First-principles data

Task: estimate the MS-B86bl result for Ag substituting for Cu in YCuSTe in R3̄m (dopant: Ag, 25%).
Answer: calculated widest band gap in the vicinity of the Fermi level 1.227 eV and calculated electronic gap between occupied and empty levels 1.227 eV

Task: estimate the HSE06+D3 result for Pd substituting for S in gallium(II) sulfide in R3̄m (substitution level 1/14).
Answer: calculated widest band gap in the vicinity of the Fermi level 2.089 eV and calculated electronic gap between occupied and empty levels 2.089 eV
As measured, GaS (3-layer polytype, R-3m) has a band gap of 2.55 eV (film, room-temperature photoluminescence).